Computed values

Calculations on interstitial molybdenum diffusion in corundum alumina (charge state +3, unpaired electrons: 3) with RPA+ on HSE06's orbitals (remark: 1 of the search's elastic bands or relaxations gave no result, which could hide a lower path; this method missed its lab check) yield a migration barrier along [0 0 1] of 3.86 eV. With DFT-r2SCAN, we obtain for cubic niobium-tin (110) (top layer Nb, then Nb and Nb) a work function Φ of 3.61 eV. Calculations on TaW (001) [Imma, No. 74] (top layer W, then Ta) with DFT-r2SCAN yield an azimuthally averaged tensile surface stress of 3.5 N/m. With r²SCAN with HSE06 band edges, we obtain for an arsenic-site vacancy (VAs) in BeAs$_2$ [C2/c, No. 15] (Wyckoff 4e, x = 0, y = 0.07, z = 0.25) (remark: further charges may be stable) a (+/0) level relative to the valence band maximum of 0.54 eV and a (+/0) level's depth below the conduction band minimum of 0.47 eV. Calculations on a sulfur-site vacancy (VS) in zinc thiogallate (ZnGa$_2$S$_4$) [P-42m, No. 111] with r²SCAN with HSE06 band edges yield a luminescence band width at 300 K for capture of an electron by the defect with charge +2 of 0.53 eV. With r²SCAN+U, we obtain for a (110) slab of nickel chromate (NiCrO$_4$) [Cmcm, No. 63] (top layer O, then Cr and 2 O) a shift of the outer O atoms toward the vacuum, relative to the slab midplane of -0.10 Å. Calculations on Cr on Hg's site in Hg3Se2Cl2 [I213] (in the growth that favours it most) with r²SCAN+rVV10 with HSE06 band edges (remark: further charges may be stable) yield a formation energy at the VBM for charge state +2 of -1.25 eV and a formation energy at the VBM for charge state +1 of -1.44 eV. As measured, Ca (Fm-3m) has a work function of 2.87 eV. With DFT-r2SCAN, we obtain for the (211) surface of Ca [Im-3m] (ending in Ca over Ca) a work function Φ of 2.80 eV. Calculations on a bismuth-on-scandium antisite defect (BiSc) in BiScS$_3$ [P2$_1$/m, No. 11] with r²SCAN+rVV10 with HSE06 band edges (remark: further charges may be stable) yield a (+/0) level relative to the valence band maximum of 0.02 eV and a (+/0) level's depth below the conduction band minimum of 1.80 eV. Calculations on CoNi$_2$ (013) [Immm, No. 71] (top layer CoNi$_2$, then CoNi$_2$) with DFT-r2SCAN yield an azimuthally averaged tensile surface stress of 2.1 N/m. Calculations on ScTi$_2$N (010) [Cmmm, No. 65] (top layer Ti, then ScN) with DFT-r2SCAN yield an azimuthally averaged tensile surface stress of -0.3 N/m. Calculations on CoGa$_5$ (001) [I4/mcm, No. 140] (top layer 2 Ga, then Co) with DFT-r2SCAN yield a work function Φ of 4.59 eV.